1. NiGeS in P2$_{1}$3: r²SCAN formation energy from the elements -0.40 eV/atom
2. CoNi$_{4}$O$_{5}$ in I4/m: r2SCAN+U formation energy from the elements -1.23 eV/atom
3. BeBaSiO$_{4}$ in P31c: r2SCAN+rVV10 formation energy from the elements -3.24 eV/atom
4. Zn$_{2}$Sb$_{3}$Br in C2/c: HSE formation energy from the elements -0.32 eV/atom
5. AgPrAs$_{2}$ in Pnma: r²SCAN formation energy from the elements -0.91 eV/atom
6. BiH$_{3}$F$_{6}$ in R3: HSE formation energy from the elements -1.96 eV/atom
7. SrCd2Ga2 in I4/mmm: r²SCAN formation energy from the elements -0.41 eV/atom
8. TiCr$_{3}$N$_{4}$ in Pm$\bar{3}$m: r²SCAN formation energy from the elements -1.10 eV/atom
9. AlCo$_{3}$O$_{6}$ in C2/m: r²SCAN formation energy from the elements -1.71 eV/atom
10. LiCuS4 in P2/m: r²SCAN formation energy from the elements -0.43 eV/atom
11. PdAgRb$_{3}$O$_{4}$ in Cmcm: r²SCAN formation energy from the elements -1.02 eV/atom
12. PdRuNb$_{6}$ in Pm$\bar{3}$: DFT-LDA formation energy from the elements -0.18 eV/atom
13. Mo$_{4}$Ti$_{3}$B$_{8}$C$_{2}$ in Immm: r²SCAN formation energy from the elements -0.71 eV/atom
14. LaB2C2 in I4/mcm: r²SCAN formation energy from the elements -0.52 eV/atom
15. SnCoHf in P$\bar{6}$2m: r²SCAN formation energy from the elements -0.38 eV/atom
16. SrICl in Pnma: r2SCAN+rVV10 formation energy from the elements -2.47 eV/atom
17. terbium(III) phosphate in P2$_{1}$/c: r²SCAN formation energy from the elements -3.29 eV/atom; vs measured: TbPO4 (I41/amd): formation enthalpy = -1969 kJ/mol (powder, 298.15 K, oxide-melt solution calorimetry)
18. stannous selenide in Pnma: HSE06+D3 formation energy from the elements -0.51 eV/atom; vs measured: formation enthalpy = -88.7 kJ/mol, or -0.46 eV/atom (298.15 K)
19. Ag2Se in P4/nmm: HSE formation energy from the elements -0.18 eV/atom; vs measured: Ag2Se (P212121): formation enthalpy = -38 kJ/mol (298 K)
20. Pb$_{6}$Li$_{5}$ in Immm: r2SCAN+rVV10 formation energy from the elements -0.26 eV/atom
21. Th$_{2}$CsSe$_{6}$ in Immm: r2SCAN+rVV10 formation energy from the elements -1.71 eV/atom
22. Th3C2As in P-3m1: GGA-PBEsol formation energy from the elements -0.64 eV/atom
23. potassium sulfhydrate in R3m: r2SCAN+rVV10 formation energy from the elements -0.92 eV/atom; vs measured: KSH (R-3m): formation enthalpy = -265.1 kJ/mol, or -0.91586 eV/atom (298 K)
24. ilmenite cadmium metatitanate: r2SCAN+rVV10 formation energy from the elements -2.60 eV/atom; vs measured: formation enthalpy = -1231 kJ/mol (298 K, Barin's thermochemical tables)